Computed values

compound & symmetry & system & theory & remark & result & experiment \\
\hline
Sn2Pt2Se3S5 & - & two-dimensional (2D) nanosheet & DFT-PBE & - & mean nearest-neighbour distance 2.478 Å; distance between the outermost atomic planes 3.146 Å; cell parameter a 7.389 Å; length of lattice vector b 12.76 Å; mean interatomic distance between sulfur and its 3 nearest neighbouring atoms 2.490 Å; mean interatomic distance between selenium and its 3 nearest neighbouring atoms 2.649 Å & - \\
Ru-Co-Al compound RuCoAl4 & R-3m & (11-20) surface plane, film thickness 4.0 Å & DFT-PBEsol & - & work function Φ 4.3 eV & - \\
Mg3ZnGe4O12 & C2 & - & MACE-MPA-0 (machine-learned potential) & - & polycrystalline transverse sound velocity 3.679 km s⁻¹; ΘD (elastic) 541.8 K & - \\
HfTiSi2O8 & Immm & - & DFT-PBE & - & ΔHf -2.8 eV/atom & - \\
tarbuttite (HZn2PO5) & - & - & PBE+D3(BJ) & doubtful: it includes the strain energy of another functional's geometry & ΔHf -1.8 eV/atom & - \\
SnGe2Sb6S3Te9 & Cm & neutral tellurium-site vacancy (site 6 of 6), 42 atoms/cell & DFT-HSE06 & - & calculated gap between the highest occupied and lowest unoccupied levels 0.109 eV & - \\
titanium niobium silicide TiNbSi4 & F222 & (110) surface plane, film thickness 8.4 Å & DFT-PBE & - & surface energy γ 2.3 J/m² & - \\
ordered Ge1.5Si1.5N4 & Pm & neutral silicon-site vacancy (site 2 of 3), 28-atom supercell, elemental reference states & PET-OMat-S (machine-learned potential) & - & E_form 11.1 eV & - \\
Pd2PtSeS5 & - & two-dimensional (2D) nanosheet & DFT-PBEsol & doubtful: the cell and its end members may not have kept one structure & ΔE_mix vs. isostructural 2D Pt3SeS5 and 2D Pd3SeS5 0.037 meV/atom & - \\
TiCoSb & R3m & neutral Co-on-Ti antisite, under -2% of biaxial strain in the (111) plane (on the ordered crystal's own axes), 24-atom cell, from the pure elements & SevenNet-l3i5 (machine-learned potential) & - & E_form 2.3 eV & - \\
Al2MnCu & P4/mmm & (110) surface, 6.0 Å film & DFT-PBEsol & - & work function Φ 4.6 eV & - \\
ordered Ge0.75Sn0.25(11-20) surface & P3m1 & 4.2 Å slab, dangling bonds saturated with H & DFT-PBEsol & - & surface energy γ relative to the bulk crystal and gas-phase H2 0.322 J/m² & - \\
manganese iron germanide Mn2FeGe & Ama2 & (100) surface plane, film thickness 8.2 Å & DFT-PBEsol & - & net magnetic moment μ 1.3 μB/atom & - \\
α-MoB2(11-20) surface & - & film thickness 9.1 Å & vdW-DF-cx & - & work function Φ 5.5 eV & - \\
Li-Zn compound LiZn & Pm-3m & (110) surface plane, film thickness 10.7 Å & SevenNet-l3i5 (machine-learned potential) & - & surface energy γ 0.4 J/m² & - \\
YCu2Ge2 & I4/mmm & (100) surface, 8.0 Å film & DFT (LDA) & - & work function Φ 4.4 eV & - \\
2H-GaP(11-20) surface & - & film thickness 11.5 Å & GLLB-SC & - & calculated smallest valence-to-conduction band gap at the same k-point 2.767 eV & GaP (P63mc): band gap 2.19 eV (nanostructure, film, 10 K, photoluminescence excitation) \\
hexagonal Rb3Sb & P63/mmc & Ge substituting for Sb, 1 in 6 & PET-OMat-S (machine-learned potential) & - & substitution energy E_sub 2.1 eV & - \\
manganese niobium oxide MnNbO4 & I-4m2 & (100) surface plane, film thickness 3.9 Å & DFT-PBE & - & mean nearest-neighbour distance 1.863 Å; height difference between the highest and lowest nuclei in the film 3.038 Å; minimum atomic pair distance r_min 1.770 Å & - \\
Ge3SiO8 & C2/m & Ga substituting for Ge (site 1 of 2), 11.1% Ga & DFT-PBE & - & calculated largest spacing between adjacent energy levels near the Fermi level 1.999 eV; calculated gap between the highest occupied and lowest unoccupied levels 0.000 eV & - \\
BN & Fmm2 & sheet, 1 layer & non-SCC DFTB+LJ (tight binding) & - & average electron effective mass 0.53 m_e & - \\
Si2CGe & P3m1 & phosphorus-for-silicon substitution (3-fold site), 1-in-18 replacement & DFT-PBEsol & - & substitution energy E_sub 1.0 eV & - \\
beryllium cadmium zinc sulfide BeCdZn2S4 & P3m1 & neutral zinc-on-cadmium antisite defect, 32-atom supercell, elemental reference states & vdW-DF-C09 & doubtful: it includes the strain energy of another functional's geometry & E_form -0.7 eV & - \\
Mo3S4SeTe & Cm & phosphorus-for-sulfur substitution (site 1 of 4), 1-in-20 replacement & DFT (LDA) & doubtful: it includes the strain energy of another functional's geometry & substitution energy E_sub 1.9 eV & - \\